First-principles data

When ZnO (P63mc) is measured, the volume is 11.90 Å³/atom (293 K, diffraction). Within MACE-MPA-0 (machine-learned potential), ZnO [F-43m] is found to have a volume per atom of 12.4 Å³ per atom.